## HfTiS2Se2 in Pm, #6
PBE+D3(BJ) results
volume: 21.1 Å³ per atom

## Ba2ZrPbO6 in P4/mmm, #123
SevenNet-l3i5 (machine-learned potential) results
volume: 15.9 Å³ per atom

## NbCo3 in P6_3/mmc, #194
PET-OMat-S (machine-learned potential) results
volume: 12.1 Å³ per atom

## HfZrTi2Ge2Si6 in C2
PET-OMat-S (machine-learned potential) results
volume: 15.9 Å³ per atom

## Li3GaAl2O6 in C2/m, #12
PBE+D3(BJ) results
volume: 8.4 Å³ per atom

## Ti2VMoSi8 in C222, #21
PBE results
volume: 13.6 Å³ per atom

## La3AlO6 in Cmc2_1, #36
r2SCAN results
volume: 15.5 Å³ per atom

## 2H-PbI2 in P-3m1
PBE+D3(BJ) results
volume: 41.8 Å³ per atom
experiment: volume = 41.79 Å³/atom (diffraction)

## InSn in P4/mmm, #123
MACE-MPA-0 (machine-learned potential) results
remark: doubtful: it relaxed to a cell whose proportions differ from the given one's by over 8%
volume: 27.4 Å³ per atom

## C40 TaGe2
PET-MAD-S 1.6 (machine-learned potential) results
volume: 15.9 Å³ per atom
experiment: volume = 15.79 Å³/atom (diffraction)

## Cu3O4 in Fd-3m, #227
PBEsol results
volume: 9.9 Å³ per atom

## hexagonal BaTiS3 in P6_3/mmc, #194
r2SCAN results
volume: 23.2 Å³ per atom
experiment: volume = 22.92 Å³/atom (diffraction)

## Ba2MoWO8 in I-4, #82
LDA+U results
volume: 15.7 Å³ per atom

## CdZn2O3 in R3, #146
PBEsol results
volume: 13.1 Å³ per atom

## NbWS4 in Pmma, #51
PBE+D3(BJ) results
volume: 18.0 Å³ per atom

## PtAu in P4/mmm
SCAN results
volume: 15.9 Å³ per atom